Task: estimate the GGA-PBEsol result for niobium molybdenum oxide (Nb₂MoO₆) (P3, #143).
Answer: volume 11.2 Å³ per atom

Task: estimate the GGA-PBEsol result for Ca3V2O8 (C2).
Answer: volume 12.6 Å³ per atom

Task: estimate the r2SCAN+rVV10 result for strontium nickel oxide (SrNi₃O₄) (Cmmm, #65).
Answer: density of states within about 0.2 eV of the Fermi level 0.442 states/eV per atom, spin polarisation near the Fermi level -99.21 % and largest spin moment on one atom 1.198 μB

Q: What does DFT-LDA give for Co2In2SnSb (R3m)?
A: The density of states within about 0.2 eV of the Fermi level is 0.727 states/eV per atom.

Q: What does rev-vdW-DF2 give for Mo4SSe3Te4 (Cm)?
A: The calculated band gap is 0.52 eV.

Task: estimate the PET-OMAD-S+D3(BJ) (machine-learned potential) result for Sb₄Se₃ (R3̄m, #166) ((0001)-plane biaxial strain: +3%).
Answer: energy relative to the unstrained cell 5.812 meV/atom and mean in-plane stress, positive in tension 1.238 GPa

Q: What does GGA-PBEsol give for intermetallic NbMo (C2/m, #12)?
A: The energy of formation is -0.11 eV per atom.

Task: estimate the M05-2X result for magnesium lead zinc selenide (MgPbZn₂Se₄) (I4̄2m, #121).
Answer: calculated band gap 3.91 eV

Q: What does GGA-PBEsol give for gallium aluminum arsenide (Ga₄Al₃As₇) (R3, #146)?
A: The volume is 22.8 Å³ per atom.

Q: What does DFT-LDA give for W₃Si₅C₈ (P3m1, #156)?
A: The density of states within about 0.4 eV of the Fermi level is 0.321 states/eV per atom.

Task: estimate the SevenNet-l3i5+D3(BJ) (machine-learned potential) result for rhombohedral LaGaO₃ (P = 3 GPa).
Answer: volume 11.7 Å³ per atom
When LaGaO3 (R-3c) at ambient pressure is measured, the volume is 11.91 Å³/atom (diffraction).

Task: estimate the rMS-RPBEl result for Fe (Fm3̄m, #225) (+0.5% [111] uniaxial strain) (remark: doubtful).
Answer: volume 12.0 Å³ per atom
Measurements on unstrained Fe (Fm-3m) find a volume of 11.58 Å³/atom (diffraction).

Q: What does GGA-PBEsol give for CaV2O4 (Fd-3m)?
A: The largest spin moment on one atom is 1.800 μB.
In the lab, CaV2O4 (antiferromagnetic low-temperature phase, P21/c) shows an ordered moment of 1.06 μB (for V, neutron powder diffraction).

Task: estimate the HSE06+D3 result for C₈H₆N₂S₆ (P2₁/c, #14) (P = 2 GPa).
Answer: longest distance from C to its first shell of neighbours 1.447 Å and change in volume -13.50 %

Task: estimate the PET-OMat-S (machine-learned potential) result for intermetallic MgHf₂Ni₄Al (P3̄1m, #162).
Answer: energy of formation -0.48 eV per atom

Task: estimate the SevenNet-l3i5 (machine-learned potential) result for calcium silver germanide (Ca₄Ag₃Ge) (R3̄m, #166) (+1.6% [112̄0] uniaxial strain).
Answer: energy relative to the unstrained cell 0.987 meV/atom and uniaxial stress, positive in tension 0.777 GPa

Q: What does HSE give for Mg3Rh4Ga (P4/mmm)?
A: The bulk modulus is 144 GPa.

Task: estimate the r²SCAN result for magnesium cadmium sulfide (MgCdS₂) (P4̄m2, #115).
Answer: bulk modulus 60 GPa

Task: estimate the r²SCAN result for Ga₆AlAsSb₆ (R3m, #160) (P = 1 GPa).
Answer: lattice constant a 4.276 Å, lattice constant c 73.26 Å, density 5.372 g/cm³, mean distance to the nearest neighbour 2.598 Å, shortest distance from As to its first shell of neighbours 2.449 Å and longest distance from As to its first shell of neighbours 2.568 Å

Task: estimate the GLLB-SC result for indium sulfide (InS) (P6₃/mmc, #194) (P = 4 GPa).
Answer: hole mass (harmonic mean over directions) 0.340 m_e

Task: estimate the SevenNet-0 (machine-learned potential) result for Ba2AuS2Br (R-3m).
Answer: energy of formation -1.67 eV per atom

Q: What does r²SCAN give for rubidium potassium oxide (RbK₇O₄) (Imm2, #44)?
A: The energy of formation is -1.11 eV per atom.

Task: estimate the r2SCAN+D3(BJ) result for Se (C222₁, #20) (remark: doubtful: it relaxed to a cell whose proportions differ from the given one's by over 8%).
Answer: volume 28.9 Å³ per atom
Experiment gives Se (P21/c) a volume of 29.25 Å³/atom (150 K, diffraction).

Task: estimate the WC result for potassium thallium oxide (KTlO) (C2/m, #12) (-3.6% [010] uniaxial strain).
Answer: mean electron mass 0.38 electron masses